compound & space group & case & functional & remark & volume [Å³ per atom] & experiment \\
\hline
cubic HgPb₃S₄ & P-43m, No. 215 & - & TPSS & - & 34.1 & - \\
monoclinic BaSrPdPtH₈ & Cm, No. 8 & - & DFT (PBEsol) & - & 12.7 & - \\
FeCo2Ga & Fm-3m & +1.6% biaxial strain in the (001) plane & HSE03 & - & 12.3 & unstrained FeCo2Ga (Fm-3m): volume = 11.80 Å³/atom (diffraction) \\
MnSi2 & P4/mmm & - & SevenNet-l3i5 (machine-learned potential) & - & 13.0 & - \\
rhombohedral SrPtAuZn & R3m, No. 160 & - & DFT (r2SCAN) & - & 22.5 & - \\
orthorhombic dicopper tin trisulfide (Cu₂SnS₃) & Imm2, No. 44 & - & DFT (r2SCAN) & - & 20.0 & Cu2SnS3 (Cc): volume = 20.11 Å³/atom (diffraction) \\
CsBrF2 & R-3m & +1.5% biaxial strain in the (0001) plane & MACE-MPA-0 (machine-learned potential) & - & 25.6 & - \\
triclinic MgGaAlSeSTe₂ & P1, No. 1 & +1% biaxial strain in the (010) plane & DFT (r2SCAN) & - & 28.6 & - \\
tetragonal InGaN₂ & P-4m2, No. 115 & +1% biaxial strain in the (100) plane & PET-OMat-S (machine-learned potential) & - & 14.0 & - \\
monoclinic CdZn₃Hg₂S₅Se & Cm, No. 8 & - & hybrid DFT (HSE06) & - & 23.2 & - \\
cubic NbIrCu₄ & F-43m, No. 216 & - & DFT (r2SCAN) & - & 12.6 & - \\
cubic NaMoTl₂F₆ & Fm-3m, No. 225 & - & HISS & - & 16.3 & volume = 16.17 Å³/atom (diffraction) \\
orthorhombic MgCd₂Zn₂S₅ & Imm2, No. 44 & - & BLYP & - & 24.5 & - \\
Zn2Al & I4/mmm & - & SevenNet-0 (machine-learned potential) & doubtful: it relaxed to a cell whose proportions differ from the given one's by over 8% & 16.0 & - \\
tetragonal TiNi₂Al₃ & P4/mmm, No. 123 & - & HISS & - & 13.0 & - \\
rhombohedral barium titanate & - & - & vdW-DF2 & - & 14.1 & volume = 12.83 Å³/atom (diffraction) \\